Calculated properties

Q: What does hybrid DFT (HSE06) give for VSe in Cmcm (+3% uniaxial strain along [010])?
A: The calculated Eg is 2.23 eV.

Q: What does r2SCAN+rVV10 give for InSbSSe2 in P3m1, no. 156 (-1% strain applied along the [11-20] axis)?
A: The threshold energy for strong absorption (10 per micrometer) is 1.761 eV, the R at 589 nm is 48.05 %, the 589 nm refractive index is 4.637, the extinction coefficient κ (λ = 589 nm) is 1.982, the 193 nm refractive index is 1.083 and the extinction coefficient κ (λ = 193 nm) is 1.640.

Q: What does DFT (r2SCAN) give for Hf2CAs in P6_3/mmc, no. 194?
A: The density of states within about 0.2 eV of the Fermi energy is 0.425 states/eV per atom.

Task: estimate the DFT (LDA) result for Mg4IrPtIn2 in P-6m2, no. 187.
Answer: mean atomic volume 18.7 Å³/atom

Task: estimate the PET-MAD-S 1.6+D3(BJ) (machine-learned potential) result for C4Si in R3m, no. 160 (-1.2% strain applied along the [0001] axis).
Answer: strain energy per atom 3.196 meV/atom and uniaxial stress (+ tensile, − compressive) -11.46 GPa

Q: What does PET-OMat-S (machine-learned potential) give for CaLaPt2Si4 in Amm2, no. 38?
A: The isotropic shear modulus μ (Hill approximation) is 43.43 GPa, the isotropic Young's modulus in the Voigt–Reuss–Hill (VRH) scheme is 114.4 GPa, the Poisson's ratio (Hill) is 0.317, the polycrystalline P-wave velocity is 4.715 km/s, the polycrystalline transverse sound velocity is 2.442 km/s and the elastic-constant Debye temperature TD is 302.8 K.

As measured, ZnV2O6 (C2/m) has a smallest direct gap of 2.6 eV (powder, diffuse reflectance).
Q: What does DFT (LDA) give for ZnV2O6 in C2, no. 5 (remark: doubtful: the cell's symmetry or starting geometry may have kept it from a lower structure)?
A: The calculated smallest valence-to-conduction band gap at the same k-point is 2.585 eV.

Task: estimate the DFT (PBEsol) result for CrTa2Se4 in C2/m, no. 12.
Answer: total magnetic moment per atom 0.46 μB/atom

Q: What does rSCAN give for BaCa2NP in P4/mmm, no. 123 (remark: doubtful: it includes the strain energy of another functional's geometry)?
A: The E_form is -0.99 eV atom⁻¹.

Q: What does DFT (r2SCAN) give for Al7PSb6 in I-4m2 (+1.5% uniaxial strain along [100])?
A: The mean atomic volume is 28.3 Å³/atom.

Q: What does DFT (PBEsol) give for LaY3Ag2 in P4/mmm (+3.6% uniaxial strain along [110])?
A: The density of states within about 0.2 eV of the Fermi energy is 1.138 states/eV per atom, the strain energy per atom is 6.625 meV/atom and the uniaxial stress (+ tensile, − compressive) is 2.225 GPa.

Q: What does mBEEF give for W2Pt2AlCu in P2_1/m, no. 11 (-2% equibiaxial strain in (001))?
A: The density of states within about 0.4 eV of the Fermi energy is 0.473 states/eV per atom.

Q: What does SCAN+rVV10 give for CdNbPt2 in P4/mmm, no. 123?
A: The E_form is -0.68 eV atom⁻¹.

Task: estimate the SevenNet-0 (machine-learned potential) result for Pb4ZnS4Se in R3m, no. 160.
Answer: mean atomic volume 32.3 Å³/atom

Task: estimate the MACE-MPA-0+D3(BJ) (machine-learned potential) result for CsRbSn2O3 in R-3m, no. 166.
Answer: bulk modulus B0 20 GPa

Q: What does hybrid DFT (HSE06) give for Cd2Ge2Sb3P in C2?
A: The average electron effective mass is 0.03 mₑ.